Calculated properties

- cadmium oxide (Fm-3m), (111) in-plane biaxial strain of -1.5%: SevenNet-0 (machine-learned potential) (remark: without LO-TO splitting) highest phonon wavenumber at q = 0 (without LO–TO splitting) 258 cm^-1 [lab value: unstrained CdO (rocksalt, Fm-3m): highest zone-centre phonon = 262 cm⁻¹ (infrared measurements)]
- alpha-magnesium, (0001) in-plane biaxial strain of +1.5%: SevenNet-l3i5 (machine-learned potential) (remark: without LO-TO splitting) highest phonon wavenumber at q = 0 (without LO–TO splitting) 223 cm^-1 [lab value: unstrained Mg (hcp, P63/mmc): highest zone-centre phonon = 7.23 THz (290 K, Γ3+ mode, from force-constant fit to measured phonon data)]
- ScPt2 (Fd-3m): DFT (LDA) (remark: without LO-TO splitting) highest phonon wavenumber at q = 0 (without LO–TO splitting) 280 cm^-1
- ilmenite-type magnesium metagermanate (R-3): DFT-PBEsol (remark: without LO-TO splitting) highest phonon wavenumber at q = 0 (without LO–TO splitting) 686 cm^-1 [lab value: highest zone-centre phonon = 722 cm⁻¹ (powder, Raman and infrared spectroscopy)]
- B1 strontium oxide: DFT (LDA) (remark: without LO-TO splitting) highest phonon wavenumber at q = 0 (without LO–TO splitting) 218 cm^-1 [lab value: highest zone-centre phonon = 224.2 cm⁻¹ (TO mode)]
- cubic BAs (F-43m), -0.75% uniaxial strain along [110]: DFT-PBEsol (remark: without LO-TO splitting) highest phonon wavenumber at q = 0 (without LO–TO splitting) 699 cm^-1 [lab value: unstrained BAs (zinc blende, F-43m): highest zone-centre phonon = 698 cm⁻¹ (single crystal, 294 K, Raman spectroscopy)]
- AlBP<sub>2</sub> (P-4m2), (110) in-plane biaxial strain of -2.25%: DFT-PBEsol (remark: without LO-TO splitting) highest phonon wavenumber at q = 0 (without LO–TO splitting) 680 cm^-1
- YTlSe<sub>2</sub> (I4/mcm): PET-OMAD-S (machine-learned potential) (remark: without LO-TO splitting) highest phonon wavenumber at q = 0 (without LO–TO splitting) 224 cm^-1